RbAgS (rubidium silver sulfide) [P63/mmc]
functional: r²SCAN+rVV10
volume: 26.3 Å³ per atom

UTa2NbC4 (uranium tantalum niobium carbide) [R-3m]
functional: DFT-r2SCAN
volume: 12.0 Å³ per atom

Ba2AuInO4 [P4/mmm]
functional: DFT-r2SCAN
volume: 18.4 Å³ per atom

rubidium tetrafluoroborate (RbBF4) [I41/amd]
functional: DFT-r2SCAN
volume: 14.8 Å³ per atom
experimental value: RbBF4 (Pnma): volume = 15.61 Å³/atom (diffraction)

LaNiO2 (lanthanum nickel oxide) [C2/m]
functional: r²SCAN+U
volume: 18.1 Å³ per atom

FeNiPt2 [I4/mmm]
functional: DFT-r2SCAN
volume: 13.5 Å³ per atom

PbI2 [P-62m]
functional: DFT-PBE
volume: 37.4 Å³ per atom
experimental value: PbI2 (R-3m): volume = 41.84 Å³/atom (diffraction)

hafnium tetrafluoride (HfF4) [Cmcm]
functional: DFT-PBE
volume: 11.7 Å³ per atom
experimental value: HfF4 (C2/c): volume = 11.89 Å³/atom (diffraction)

RaCd2As2 (radium cadmium arsenide) [I4/mmm]
functional: HSEsol
volume: 26.4 Å³ per atom

Be2C3N6H3(NH2) [P1]
functional: DFT-PBE
volume: 17.1 Å³ per atom

CdSb2O6 [P-31m]
functional: r²SCAN+rVV10
volume: 12.7 Å³ per atom

Cr2S2Cl [Pnma]
functional: DFT-r2SCAN
volume: 18.8 Å³ per atom

Co-Hf-Ga compound Co2HfGa [Fm-3m]
functional: DFT-r2SCAN
volume: 13.6 Å³ per atom

TiFeCoGe (titanium iron cobalt germanide) [R-3m]
functional: DFT-r2SCAN
volume: 12.2 Å³ per atom

rubidium germanium bromide (RbGeBr3) [P4/mbm]
functional: r²SCAN+rVV10
volume: 32.2 Å³ per atom
experimental value: RbGeBr3 (Pna21): volume = 34.80 Å³/atom (diffraction)

Ba2YSc3O8 (barium yttrium scandium oxide) [P4/mmm]
functional: DFT-PBE
volume: 14.5 Å³ per atom

AgGaB4S8 [P-4]
functional: DFT-r2SCAN
volume: 16.1 Å³ per atom

BaCdS2O8 [C2/m]
functional: DFT-HSE06
volume: 15.5 Å³ per atom

Ac3HfAs5 (actinium hafnium arsenide) [P-62m]
functional: DFT-r2SCAN
volume: 26.6 Å³ per atom

SrCaBiS4 [P-1]
functional: r²SCAN+rVV10
volume: 25.0 Å³ per atom

CeTh3O8 (cerium thorium oxide) [I4/mmm]
functional: DFT-r2SCAN
volume: 14.3 Å³ per atom

Ra2KIO6 [C2/m]
functional: DFT-r2SCAN
volume: 16.7 Å³ per atom

SnCs2SiTe4 [I-42m]
functional: r²SCAN+rVV10
volume: 39.4 Å³ per atom

RbCuFeF7 (rubidium copper iron fluoride) [Cm]
functional: r²SCAN+U
volume: 13.9 Å³ per atom

In5LiSe4S4 [F-43m]
functional: r²SCAN+rVV10
volume: 23.7 Å³ per atom

Sr2PtH4 (strontium platinum hydride) [I4/mmm]
functional: DFT-r2SCAN
volume: 14.7 Å³ per atom

HS2O4Cl3 [P-1]
functional: r²SCAN+D4
volume: 18.7 Å³ per atom

Rb2AgTaS4 (rubidium silver tantalum sulfide) [Fddd]
functional: r²SCANh
volume: 30.3 Å³ per atom
experimental value: volume = 29.64 Å³/atom (diffraction)

RbNaP2O6 [P1]
functional: DFT-r2SCAN
volume: 15.0 Å³ per atom

Mn-Rh-Pd-Au compound Mn4Rh2PdAu [Immm]
functional: DFT-r2SCAN
volume: 14.6 Å³ per atom

Mg2Cd3S5 (magnesium cadmium sulfide) [P3m1]
functional: r²SCAN+rVV10
volume: 24.0 Å³ per atom

ZrCrP [Pnma]
functional: DFT-PBE
volume: 15.0 Å³ per atom